Calculated properties

1. WMnFeAl intermetallic in #216, +1% isotropic strain within the (001) plane: DFT-r2SCAN density 10.71 g/cm³, mean distance to the nearest neighbour 2.530 Å, shortest distance from W to its first shell of neighbours 2.530 Å, longest distance from W to its first shell of neighbours 2.530 Å, strain normal to the (001) plane -0.639 %
2. ordered In0.25Ga0.75P in #38: r2SCAN+D3(BJ)-ATM mean electronic relative permittivity 8.925, long-wavelength refractive index (mean over directions) 2.988
3. Nb4Ru intermetallic in #166: HISS density of states within about 0.4 eV of the Fermi level 0.512 states/eV per atom, shear modulus (Hill average) 74.18 GPa, Young's modulus (Hill average) 200.4 GPa, elastic constant C11 329.2 GPa, elastic constant C12 160.0 GPa, elastic constant C13 197.4 GPa
4. cesium aluminum hydride (Cs2AlH5) in #123: G0W0+BSE binding energy of the lowest direct exciton 0.898 eV, refractive index at 589 nm with excitons 1.830
5. CdSe in R3m: Stillinger-Weber (force field) volume 28 Å³/atom [measured: CdSe (P63mc): volume 28.05 Å³/atom (diffraction)]
6. Ti2Mo2C3N in Cmmm: DFT-r2SCAN density 6.884 g/cm³, mean distance to the nearest neighbour 2.091 Å, lattice constant a 6.130 Å, lattice constant b 8.549 Å, lattice constant c 3.109 Å, mean distance from the Mo site to its 6 nearest neighbours 2.172 Å
7. YZrIn intermetallic in #194: DFT-r2SCAN formation energy -0.3 eV/atom
8. Ag2Pd2Ni intermetallic in #10: SevenNet-0 (machine-learned potential) transverse speed of sound in a polycrystal 1.770 km/s, elastic Debye temperature 238.5 K
9. manganese copper fluoride (MnCuF6) in #148: DFT-PBEsol (remark: not the ground state) density of states within about 0.2 eV of the Fermi level 0.454 states/eV per atom, spin polarisation near the Fermi level -99.94 %, shear modulus (Hill average) 21.18 GPa, Young's modulus (Hill average) 52.65 GPa, elastic constant C11 52.68 GPa, elastic constant C12 7.08 GPa
10. MoPt2Ag in P4/mmm: AM05 (remark: doubtful: it includes the strain energy of another functional's geometry) formation energy -0.2 eV/atom
11. L12 PtPd3, -2% isotropic strain within the (001) plane: PET-OMat-S (machine-learned potential) volume 15 Å³/atom
12. BaPdCuGa intermetallic in #160, -1.5% isotropic strain within the (0001) plane: PET-OMAD-S (machine-learned potential) energy relative to the unstrained cell 4.288 meV/atom, mean in-plane stress, positive in tension -1.977 GPa